| Crystal | Symmetry | Functional | Remark | Result | experiment |
|---|---|---|---|---|---|
| Ni2FeSi | P4/mmm | r2SCAN meta-GGA | - | max. atomic moment 2.66 Bohr magnetons; net magnetization 0.00 T; magnitude of the spin polarization at the Fermi level 0.0 %; min(E_non-FM) − E_FM -25 meV per magnetic atom | - |
| O3-NaTiS2 | - | r2SCAN meta-GGA | the magnetic order is undecided | max. atomic moment 0.77 Bohr magnetons; net magnetization 0.00 T; magnitude of the spin polarization at the Fermi level 0.0 %; min(E_non-FM) − E_FM -2 meV per magnetic atom | - |
| TbFeC2 | Amm2, #38 | r2SCAN meta-GGA | 4f moments left out | max. atomic moment 1.81 Bohr magnetons; net magnetization 0.00 T; magnitude of the spin polarization at the Fermi level 0.0 %; min(E_non-FM) − E_FM -34 meV per magnetic atom | - |
| ScTc | Pm-3m, #221 | r2SCAN meta-GGA | - | max. atomic moment 0.25 Bohr magnetons; magnitude of the spin polarization at the Fermi level 0.0 % | - |
| GdF3 | Pmmn, #59 | r2SCAN meta-GGA | the magnetic order is undecided | max. atomic moment 6.89 Bohr magnetons; net magnetization 1.70 T; min(E_non-FM) − E_FM 0.0 meV per magnetic atom | GdF3 (Pnma): saturation moment per atom 1.75 μB (powder, 2 K, VSM magnetometry) |
| CsCl-type ThSb | - | r2SCAN meta-GGA | - | max. atomic moment 0.36 Bohr magnetons; net magnetization 0.14 T; magnitude of the spin polarization at the Fermi level 1 %; min(E_non-FM) − E_FM 25.9 meV per magnetic atom | - |
| CeRuSi3 | I4mm, #107 | r2SCAN meta-GGA | the magnetic order is undecided | max. atomic moment 0.69 Bohr magnetons; net magnetization 0.09 T; magnitude of the spin polarization at the Fermi level 57 %; min(E_non-FM) − E_FM 1 meV per magnetic atom | - |
| Ca2Mn2AuP3 | P3m1, #156 | r2SCAN+rVV10 | - | max. atomic moment 3.84 Bohr magnetons; net magnetization 0.01 T; magnitude of the spin polarization at the Fermi level 42 %; min(E_non-FM) − E_FM -369.9 meV per magnetic atom | - |
| KYCu2O4 | P4/mmm, #123 | r2SCAN meta-GGA | - | max. atomic moment 0.47 Bohr magnetons; net magnetization 0.00 T; min(E_non-FM) − E_FM -40 meV per magnetic atom | - |
| MnBr3 | R-3c, #167 | r2SCAN+U+rVV10 | - | max. atomic moment 4.17 Bohr magnetons; net magnetization 0.45 T; magnitude of the spin polarization at the Fermi level 100 %; min(E_non-FM) − E_FM 41 meV per magnetic atom | - |
| CaMn2Bi2 | P2_1/m, #11 | r2SCAN meta-GGA | - | max. atomic moment 4.36 Bohr magnetons; net magnetization 0.00 T; min(E_non-FM) − E_FM -127 meV per magnetic atom | CaMn2Bi2 (trigonal CaAl2Si2-type, P-3m1): ordered moment 3.85 μB (for Mn, neutron diffraction) |
| Co2NiAl4 | P4/mmm | r2SCAN meta-GGA | the magnetic order is undecided | max. atomic moment 0.83 Bohr magnetons; net magnetization 0.14 T; magnitude of the spin polarization at the Fermi level 32 %; min(E_non-FM) − E_FM 2.8 meV per magnetic atom | - |
| CrSBr | I41md | r2SCAN+rVV10 | - | max. atomic moment 2.80 Bohr magnetons; net magnetization 0.55 T; min(E_non-FM) − E_FM 41 meV per magnetic atom | CrSBr (orthorhombic FeOCl-type, Pmmn): ordered moment 3.09 μB (for Cr, 1.8 K, neutron powder diffraction); CrSBr (orthorhombic layered van der Waals, Pmmn): saturation moment per atom 0.9167 μB (single crystal, in a saturating field, magnetization) |
| LiCo2CrO4 | Cmmm, #65 | r2SCAN+U | - | max. atomic moment 2.59 Bohr magnetons; net magnetization 0.47 T; min(E_non-FM) − E_FM -58 meV per magnetic atom | - |
| Rh2IrH2 | I4/mmm | r2SCAN meta-GGA | - | max. atomic moment 0.48 Bohr magnetons; net magnetization 0.32 T; magnitude of the spin polarization at the Fermi level 32 %; min(E_non-FM) − E_FM 5 meV per magnetic atom | - |
| Y3Ni2 | C2/m, #12 | r2SCAN meta-GGA | - | max. atomic moment 0.07 Bohr magnetons; net magnetization 0.04 T; magnitude of the spin polarization at the Fermi level 19 %; min(E_non-FM) − E_FM 11 meV per magnetic atom | - |
| Co2B | I4/mcm | DFT-LDA | - | max. atomic moment 0.78 Bohr magnetons; net magnetization 0.73 T; magnitude of the spin polarization at the Fermi level 45 %; min(E_non-FM) − E_FM 34 meV per magnetic atom | ordered moment 0.8 μB (tetragonal CuAl2-type, for Co), saturation moment per atom 0.507 μB (printed per 3d atom) |
| CoTi2S4 | Fd-3m, #227 | DFT (PBEsol) | the magnetic order is undecided | max. atomic moment 1.11 Bohr magnetons; net magnetization 0.11 T; magnitude of the spin polarization at the Fermi level 73 %; min(E_non-FM) − E_FM 4 meV per magnetic atom | - |
| BaCoP2 | Cmcm, #63 | r2SCAN meta-GGA | - | max. atomic moment 1.14 Bohr magnetons; net magnetization 0.00 T; magnitude of the spin polarization at the Fermi level 0.0 %; min(E_non-FM) − E_FM -19 meV per magnetic atom | - |
| Ac2CoRhO6 | R-3, #148 | r2SCAN+U | the magnetic order is undecided | max. atomic moment 2.61 Bohr magnetons; net magnetization 0.36 T; magnitude of the spin polarization at the Fermi level 100 %; min(E_non-FM) − E_FM 4 meV per magnetic atom | - |
| LaCoH5 | Immm | r2SCAN+rVV10 | - | max. atomic moment 0.63 Bohr magnetons; net magnetization 0.00 T; min(E_non-FM) − E_FM -132 meV per magnetic atom | - |
| Ti2Tc | I4/mmm, #139 | r2SCAN meta-GGA | - | max. atomic moment 0.48 Bohr magnetons; net magnetization 0.30 T; magnitude of the spin polarization at the Fermi level 11 %; min(E_non-FM) − E_FM 18.6 meV per magnetic atom | - |
| RbFeSe2 | Immm, #71 | r2SCAN+rVV10 | - | max. atomic moment 3.30 Bohr magnetons; net magnetization 0.00 T; min(E_non-FM) − E_FM -504 meV per magnetic atom | RbFeSe2 (C2/c): ordered moment 2.66 μB (powder, for Fe, neutron diffraction) |
| NiAs-type TiSe | - | r2SCAN meta-GGA | - | max. atomic moment 1.02 Bohr magnetons; net magnetization 0.00 T; magnitude of the spin polarization at the Fermi level 0.0 %; min(E_non-FM) − E_FM -57 meV per magnetic atom | - |